First-principles data

formula & symmetry & system & method & remark & result & observed \\
\hline
FeCoPt intermetallic & Cmcm & - & DFT-r2SCAN & - & lattice constant a 4.128 Å; lattice constant b 7.150 Å; lattice constant c 5.232 Å; density 13.33 g/cm³; mean distance to the nearest neighbour 2.461 Å; mean distance from Co to its 11 nearest neighbours 2.608 Å & - \\
La$_2$Ag$_4$InGa$_3$ intermetallic & P-4m2 & Si substituting for In, 1 in 4 & DFT-r2SCAN & - & lattice constant a 4.443 Å; lattice constant c 10.97 Å; mean distance from the doped site to its 4 nearest neighbours 2.554 Å; change in volume per atom -1.306 % & - \\
Ca$_3$TeC$_3$ & P-6m2 & - & DFT-r2SCAN & - & lattice constant a 4.167 Å; lattice constant c 9.581 Å; density 3.272 g/cm³; mean distance to the nearest neighbour 2.166 Å; mean distance from Te to its 6 nearest neighbours 3.119 Å & - \\
lanthanum cobalt telluride (La$_6$CoTe$_2$) & P31m & Y substituting for La (13-fold site), 1 in 18 & DFT-r2SCAN & doubtful: the cells may differ in a second way, such as a distortion that only some of them made, so their differences needn't come from the stated change & lattice constant a 8.814 Å; lattice constant c 4.047 Å; mean distance from the doped site to its 13 nearest neighbours 3.601 Å; change in volume per atom -0.250 % & - \\
ZrNb$_2$Si$_2$C$_5$ & P3m1 & N substituting for C (next to 3 Nb and 1 Si), 1 in 20 & DFT-r2SCAN & - & lattice constant a 3.282 Å; lattice constant c 13.92 Å; mean distance from the doped site to its 4 nearest neighbours 2.023 Å; change in volume per atom -0.502 % & - \\
Li5AuO4 & C2/m & - & DFT-HSE06 & - & lattice constant a 4.680 Å; lattice constant b 9.460 Å; lattice constant c 4.673 Å & - \\
silver germanide (Ag$_8$Ge) & I4/mmm & - & DFT-r2SCAN & - & lattice constant a 8.713 Å; lattice constant c 4.101 Å; density 9.980 g/cm³; mean distance to the nearest neighbour 2.900 Å; shortest distance between two atoms 2.899 Å & - \\
IrCo$_2$Ni$_2$Al$_5$ intermetallic & P4mm & - & DFT-r2SCAN & - & lattice constant a 2.901 Å; lattice constant c 14.26 Å & - \\
calcium iridium silicide (Ca$_2$IrSi) & R3m & - & DFT-r2SCAN & - & lattice constant a 4.102 Å; lattice constant c 23.00 Å & - \\
scandium molybdenum arsenide (Sc$_6$MoAs$_2$) & P-62m & Ta substituting for Sc (12-fold site), 1 in 18 & DFT-r2SCAN & - & lattice constant a 7.298 Å; lattice constant c 3.986 Å; mean distance from the doped site to its 12 nearest neighbours 3.020 Å; change in volume per atom -0.979 % & - \\
CaGe2O5 & P-1 & Hf substituting for Ca, 1 in 4 & DFT-HSE06 & - & lattice constant a 5.358 Å; lattice constant b 5.782 Å; lattice constant c 6.862 Å; mean distance from the doped site to its 8 nearest neighbours 2.299 Å; change in volume per atom 1.596 % & - \\
SrSi6 & Cmcm & - & DFT-r2SCAN & - & lattice constant a 4.467 Å; lattice constant b 10.28 Å; lattice constant c 11.76 Å & b = 10.256, c = 11.698 Å (293 K, Guinier X-ray powder diffraction, on the paper's own axes) \\